With r²SCAN+rVV10, we obtain for MnVW4Se12 in No. 174 a compression modulus of 45 GPa.
Calculations on Ag2WTe4 in No. 121 with r²SCAN+rVV10 yield a mass per unit volume of 6.89 g/cm³, a ΔE vs. competing phases of 107 meV/atom and a cohesive energy of 3.49 eV/atom.
Calculations on chalcopyrite Ga2AsP in I-42d with r²SCAN yield a V/N of 21 Å³ per atom.
With r²SCAN, we obtain for GaSi3C3N in P63mc a V/N of 11 Å³ per atom.
Calculations on Zn2Mo3O8 in No. 186 with HSE06 yield a computed smallest direct band-gap energy Eg,dir of 2.93 eV and a computed band gap with SOC of 2.92 eV. Measurements on it find a smallest direct gap of 1.9 eV (single crystal, photoelectrochemical photocurrent spectrum) and a band gap of 1.9 eV.
With r²SCAN, we obtain for Nb8O9N7 in No. 25 a V/N of 13 Å³ per atom.
Calculations on the (10-11) surface plane of SrSnTe2 in No. 166 with r²SCAN+rVV10 yield a surface energy σ of 0.4 J m-2.
With derived from HSE06, and from the study of doping limits (r²SCAN+rVV10, against HSE06's band edges), we obtain for Sr3P2H4 in Pna21 a separation of the n-type and p-type Fermi-level pinning energies of 0.84 eV.
With r²SCAN, we obtain for the (010) surface of Zn23GaCr7TaN32 in Cm (no spin) a surface energy σ of 1.9 J m-2.
Calculations on LuBiS3 in No. 12 with HSE06 yield a computed smallest direct band-gap energy Eg,dir of 2.49 eV.
With r²SCAN, we obtain for Ba2MgPt2Zn in No. 115 a surface energy of the most stable facet and termination of 0.22 J m-2 and a work function Φ for the most stable facet and termination of 2.09 eV.
Calculations on Zr2Fe3Ni in P-43m with r²SCAN yield a magnetic moment of 0.9 Bohr magnetons per atom.